Simulation summary

Formula & Space group & Case & Theory & Remark & Result & measured \\
\hline
Al4 Ir1 Ni1 Rh2 & R3̄m & - & r2SCAN+rVV10 & - & density of states within about 0.2 eV of the Fermi level 0.620 states/eV per atom & - \\
Al2 B1 In1 P4 & Pm & neutral In_B, 32-atom cell & r2SCAN+SOC & - & calculated widest gap near the Fermi level 1.125 eV; calculated gap between filled and empty levels 1.125 eV & - \\
In2 La2 Pd1(010) surface & C2/m & 8.0 Å film & r²SCAN & - & mean distance to the nearest neighbour 2.797 Å; distance between the film's outermost nuclei 7.045 Å; shortest distance between two atoms 2.650 Å & - \\
As3 Ga5 Sb2 & Cm & neutral v_Sb, 30-atom cell, from the pure elements & r²SCAN & - & defect formation energy 3.01 eV & - \\
In1 Pt2 Y1(010) surface & P2₁/m & 6.5 Å film & HSE06 & - & work function 3.94 eV & - \\
InAlSb2 & P-4m2 & (100) surface, 15.7 Å film & HSE06 & - & surface energy 0.51 J/m2 & - \\
Al1 In1 & Pmma & - & HSE03 & doubtful: it includes the strain energy of another functional's geometry & energy of mixing from Al and In in the P63/mmc structure 167.3 meV/atom & - \\
Ir4 Mo1 Ni2 W5 & Cm & - & HSE06 & - & density of states within about 0.4 eV of the Fermi level 0.574 states/eV per atom & - \\
Ir6 Mo5 Ta1 & Pmm2 & - & MACE-MPA-0 (machine-learned potential) & - & energy of formation -0.33 eV/atom & - \\
In1 La1 Pd1(101̄0) surface & P6̄2m & 13.1 Å film & r2SCAN+SOC & doubtful: it includes the strain energy of another functional's geometry & surface energy 1.12 J/m2 & - \\
La2 Ni4 Pd1 Sb3 & P4̄m2 & neutral v_Sb (5-fold site), 30-atom cell & r2SCAN+rVV10 & - & density of states within about 0.4 eV of the Fermi level 0.689 states/eV per atom & - \\
Mg1 O2 Zn1 & I4₁/amd & - & r²SCAN & - & calculated band gap 2.59 eV & Mg1 O2 Zn1 (alloy, P63mc): band gap = 4.5 eV (film) \\
Co8 Nb1 Zr3 & Cm & - & HSE06 & - & density of states within about 0.4 eV of the Fermi level 0.836 states/eV per atom & - \\
Al3 As1 Ga1 Sb3 & P3m1 & - & PBEsol & - & bulk modulus 55 GPa & - \\
Cd6 S3 Se2 Te5 Zn4 & Pm & - & PBEsol & - & volume 27.5 Å³/atom & - \\
Al3 Ga1 N6 Sc2 & P4mm & Y_Sc (site 1 of 2), 1 in 8 & PET-OMat-S (machine-learned potential) & - & substitution energy 1.65 eV & - \\